DFT results

Formula	Symmetry	Functional	Volume per atom [Å³ per atom]	experiment
Mn2FeN3	C2/c	DFT-r2SCAN	10.6	-
trigonal TlSiAsO₆	P312	r2SCAN+rVV10	10.4	-
monoclinic Zr₂Ti₂WC₅	C2/m	DFT-r2SCAN	11.3	-
trigonal Lu₂₇In₇ZrN₃₅	P3	DFT-r2SCAN	13.8	-
monoclinic KNaGa₂Ti₄O₁₂	C2/c	r2SCAN+rVV10	12.6	-
hexagonal La₅RhTe₄	P6₃/mmc	r2SCAN+rVV10	32.3	-
tetragonal Li₂MgPd₂	I4/mmm	DFT-r2SCAN	14.7	-
Nb2TeSe3I4	Cm	r2SCAN+rVV10	31.0	-
hexagonal MgZrRh₂	P6₃/mmc	DFT-r2SCAN	17.1	-
monoclinic SrCaAgIO₆	P2₁	DFT-HSE06	14.0	-
trigonal MgBe₂P₂	P3̄m1	DFT-r2SCAN	14.3	-
monoclinic Cu₃ZnInSnO₆	C2	DFT-HSE06	12.9	-
Sr2MnAlO5	Ima2	SCAN	12.9	-
Ba4RhPd3	P-3m1	DFT-r2SCAN	30.5	-
hexagonal Ni₇CuSi₄	P6̄2m	DFT-r2SCAN	10.8	-
antifluorite Be₂C	-	r2SCAN+rVV10	6.8	volume 6.77 Å³/atom (diffraction)
Ca2NiCuAs2	P-6m2	DFT-HSE06	19.8	-
trigonal ScMgBi₂	P3̄m1	r2SCAN+rVV10	27.3	-
hexagonal CsTa₄Si₈N₁₆	P6̄m2	r2SCAN+rVV10	13.2	-
monoclinic CoTe₃	P2₁/c	DFT-r2SCAN	24.6	-
cubic CoO	Fm3̄m	DFT-r2SCAN	9.5	volume 9.65 Å³/atom (diffraction)
Heusler Cu2ZrAl	Fm-3m	DFT-r2SCAN	14.9	-
orthorhombic NaZn₃GaSe₅	P2₁2₁2₁	DFT-r2SCAN	23.0	-
hexagonal AlIrO₃	P6₃/mmc	DFT-r2SCAN	9.9	-